First-principles data

Task: estimate the PET-OMat-S+D3(BJ) (machine-learned potential) result for trigonal CdMgZn<sub>2</sub>Se<sub>2</sub>S<sub>2</sub> (space group P3m1) ((4,4) superlattice).
Answer: E<sub>f</sub> -0.85 eV atom⁻¹

Task: estimate the MS2 result for hexagonal Mo-Re compound MoRe<sub>3</sub> (space group P-6m2).
Answer: N(E) within ~0.4 eV of E<sub>F</sub> 0.987 states/eV per atom

Q: What does rev-vdW-DF2 give for a two-dimensional structure of molybdenum selenide MoSe<sub>2</sub>?
A: The E<sub>f</sub> is -0.61 eV atom⁻¹.

Q: What does r²SCAN give for orthorhombic potassium silver arsenide K<sub>2</sub>AgAs (space group Cmcm)?
A: The volume is 29.7 A^3/atom.
In the lab, K2AgAs (C2221) shows a volume of 29.86 Å³/atom (diffraction).

Task: estimate the GGA-PBEsol result for orthorhombic manganese iron tungsten silicide MnFeW<sub>2</sub>Si<sub>4</sub> (space group Pmc2<sub>1</sub>) ((2,2) superlattice).
Answer: volume 13.0 A^3/atom

Task: estimate the SCAN result for Co2Pd2BiSbAs2 (space group Pmm2) (1 + 1 superlattice).
Answer: N(E) within ~0.4 eV of E<sub>F</sub> 0.634 states/eV per atom

Q: What does DFT-LDA give for Sn4TeSeS6 (space group C2) (1 + 1 superlattice) (remark: doubtful)?
A: The hole effective mass m<sub>h</sub>* harmonically averaged over directions is 1.668 m_e.

Q: What does DFT-LDA give for a two-dimensional structure of tin sulfide SnS<sub>2</sub> (bilayer, 0° twist, S atop S)?
A: The ionisation energy is 6.89 eV.

Q: What does GGA-PBEsol give for a sheet of SnBiSbTe4 (two layers, turned 180°, Te over Sb)?
A: The ionisation energy is 4.85 eV.

Q: What does SevenNet-l3i5 (machine-learned potential) give for cubic scandium aluminum oxide ScAlO<sub>3</sub> (space group Pm-3m)?
A: The K<sub>0</sub> is 219 GPa.
As measured, ScAlO3 (orthorhombic perovskite, Pnma) has a bulk modulus of 218 GPa (298 K).

Q: What does DFT-LDA give for a two-dimensional structure of bismuth telluride Bi<sub>2</sub>Te<sub>3</sub>?
A: The computed bandgap is 0.94 eV.

Q: What does PBEsol+D3(BJ) give for a two-dimensional structure of Sb<sub>2</sub>SeTe<sub>2</sub> (2L, parallel, top-layer Te over bottom-layer Se)?
A: The computed bandgap is 0.38 eV.

Q: What does MS2 give for V<sub>2</sub>CP MAX phase (space group P6<sub>3</sub>/mmc)?
A: The N(E) within ~0.4 eV of E<sub>F</sub> is 0.458 states/eV per atom.

Q: What does MACE-MPA-0 (machine-learned potential) give for orthorhombic Mo-Ni-Ag compound Mo<sub>2</sub>NiAg (space group Pmm2)?
A: The E<sub>f</sub> is 0.33 eV atom⁻¹.

Q: What does GGA-PBEsol give for tetragonal In<sub>2</sub>AlNSb<sub>2</sub> (space group I-4m2)?
A: The E<sub>f</sub> is 0.16 eV atom⁻¹.

Q: What does r2SCAN+rVV10 give for a sheet of CrPCl (two layers, turned 180°, P over Cr) (remark: doubtful: the gap is so narrow that the bands may be crossed or inverted)?
A: The computed bandgap is 0.13 eV.

Task: estimate the GGA-PBE result for a two-dimensional structure of HfSTe.
Answer: N(E) within ~0.2 eV of E<sub>F</sub> 0.158 states/eV per atom

Q: What does vdW-DF-C09 give for tetragonal lanthanum cobalt nickel germanide LaCoNiGe<sub>2</sub> (space group P4/mmm) ((2,2) superlattice) (remark: doubtful)?
A: The total magnetic moment per atom is 0.10 μB per atom.

Q: What does DFT-LDA give for tetragonal titanium chromium nitride TiCrN<sub>2</sub> (space group P4/mmm)?
A: The total magnetic moment per atom is 0.62 μB per atom.

Task: estimate the PBE+D3(BJ) result for a two-dimensional structure of VPO<sub>3</sub> (bilayer, 0° twist, O over deeper-lying O) (remark: doubtful: the cells may be in different spin or electronic states, so their differences needn't come from the stated change).
Answer: total magnetic moment per atom 0.60 μB per atom

Q: What does GGA-PBEsol give for monoclinic Co-Ni-Pt-Cu compound Co<sub>4</sub>NiPtCu<sub>2</sub> (space group P2/m) ((2,2) superlattice)?
A: The total magnetic moment per atom is 0.93 μB per atom.

Q: What does PBEsol+D3(BJ) give for a two-dimensional structure of Bi<sub>2</sub>SSe<sub>2</sub>?
A: The electron affinity χ is 4.85 eV.

Task: estimate the rSCAN result for cubic Nb-In compound Nb<sub>3</sub>In (space group Pm-3n) (remark: doubtful: it includes the strain energy of another functional's geometry).
Answer: E<sub>f</sub> -0.05 eV atom⁻¹

Q: What does MACE-MPA-0 (machine-learned potential) give for Na2O (space group Fm-3m)?
A: The E<sub>f</sub> is -1.30 eV atom⁻¹.
Experimentally, it has a formation enthalpy of -414.22 kJ/mol (298.15 K).

Task: estimate the GGA-PBE result for rock-salt ZrN (space group Fm-3m).
Answer: N(E) within ~0.4 eV of E<sub>F</sub> 0.334 states/eV per atom

Q: What does PET-OMat-S (machine-learned potential) give for cubic W-Fe-Al compound WFe<sub>2</sub>Al (space group Fm-3m)?
A: The E<sub>f</sub> is -0.22 eV atom⁻¹.

Task: estimate the PBE+D3(BJ) result for a two-dimensional structure of TaSTe (bilayer, 180° twist, S on top of S) (remark: doubtful).
Answer: E<sub>vac</sub> − E<sub>F</sub> 4.17 eV

Q: What does r²SCAN give for HfZr2MoC4 (space group Cm)?
A: The calculated density is 8.181 g/cm^3, the average nearest-neighbor distance ⟨d<sub>NN</sub>⟩ is 2.260 Å, the lattice parameter a is 12.59 Å, the cell parameter along the b axis is 3.227 Å, the lattice parameter c is 5.610 Å and the conventional-cell β is 116.0 deg.

Q: What does DFT-LDA give for rhombohedral TlAlSeTe (space group R3m) (remark: doubtful: it includes the strain energy of another functional's geometry)?
A: The E<sub>f</sub> is -0.28 eV atom⁻¹.

Q: What does HSE06@PBE give for a two-dimensional structure of calcium chloride CaCl<sub>2</sub>?
A: The electron affinity χ is 1.67 eV.

Task: estimate the DFT-LDA result for trigonal Ga<sub>2</sub>NAs (space group P3m1).
Answer: E<sub>f</sub> -0.26 eV atom⁻¹

Task: estimate the HSE result for a two-dimensional structure of vanadium sulfide VS<sub>2</sub>.
Answer: total magnetic moment per atom 0.33 μB per atom